{"compound": "Hg2Ge2AsP3", "space_group": "C2", "method": "HSE06", "theoretical bandgap [eV]": 0.48}
{"compound": "HgInAlSe4", "space_group": "I-4", "method": "r2SCAN+rVV10", "theoretical bandgap [eV]": 1.38}
{"compound": "monoclinic Gd2O3", "observed": "optical gap = 5.1 eV (roughly, at an unstated temperature, by electron energy-loss spectroscopy, on a thinned polycrystal)", "method": "HSE06", "theoretical bandgap [eV]": 5.29}
{"compound": "NaYTiO4", "space_group": "Pbcm", "method": "HSE06", "theoretical bandgap [eV]": 4.16}